DFT results

compound; symmetry; case; theory; result; experiment
HfSiO4; I41/amd; neutral Si vacancy, 36-atom cell; AM05; "net spin moment of the cell 4 μB; largest spin moment on one atom 0.698 μB"; -
WC-type niobium nitride; -; -; GGA-PBE; volume 10.9 Å³/atom; volume = 10.44 Å³/atom (diffraction)